Calculated properties

rhodium ditelluride (RhTe2) (Pnnm) by r2SCAN+rVV10 => volume per atom 24 Å^3/atom; vs measured: RhTe2 (Pa-3): volume = 22.27 Å³/atom (diffraction)
Y3BiO6 (R-3) by HSE => volume per atom 15 Å^3/atom
monoclinic Ba2BiTaO6 by r2SCANh => volume per atom 16 Å^3/atom
TaW3 (Immm) by r²SCAN => volume per atom 16 Å^3/atom
Hg2GeSe4 (P-42m) by r2SCAN+rVV10 => volume per atom 27 Å^3/atom; vs measured: Hg2GeSe4 (I-4): volume = 25.87 Å³/atom (150 K, diffraction)
Sm3Cu2O6 (I4/mmm) by r²SCAN => volume per atom 13 Å^3/atom
magnesium tungsten oxide (MgWO4) (C2/m) by r2SCAN+U => volume per atom 13 Å^3/atom; vs measured: MgWO4 (P2/c): volume = 10.98 Å³/atom (diffraction)
BaBi2O6 (P-31m) by r²SCAN => volume per atom 18 Å^3/atom
Ag6Ge4Si6P12S (I-43m) by r²SCAN => volume per atom 20 Å^3/atom
CsScP2Se6 (Cm) by r2SCAN+rVV10 => volume per atom 33 Å^3/atom
Cu14CoGa5S20 (I-4) by r²SCAN => volume per atom 18 Å^3/atom
BiAsO2S (P21/c) by r2SCAN+D4 => volume per atom 19 Å^3/atom
TiWO5 (P-1) by r2SCANh => volume per atom 11 Å^3/atom
LuCu4Sc3O4Se4 (P4mm) by r²SCAN => volume per atom 15 Å^3/atom
Rb3SbF6 (P21/c) by r2SCAN+rVV10 => volume per atom 21 Å^3/atom
MoTc2Ga (Fm-3m) by GGA-PBEsol => volume per atom 14 Å^3/atom
Dy2PCl2 (P-3m1) by r²SCAN => volume per atom 25 Å^3/atom
Ti2Ru3Ge (P-3m1) by r²SCAN => volume per atom 14 Å^3/atom
RbBa3Ca12Nb16O48 (Fm-3) by r²SCAN => volume per atom 13 Å^3/atom
Bi3Se4 (R-3m) by r2SCAN+rVV10 => volume per atom 29 Å^3/atom; vs measured: volume = 29.67 Å³/atom (diffraction)
ZnBe4(CN2)5 (I-4) by r2SCANh => volume per atom 10 Å^3/atom
FeCo3Ni4 (Amm2) by r²SCAN => volume per atom 11 Å^3/atom
CsPuO4 (P21/c) by r²SCAN => volume per atom 18 Å^3/atom
Na2GeS3 (Cmc21) by r²SCAN => volume per atom 25 Å^3/atom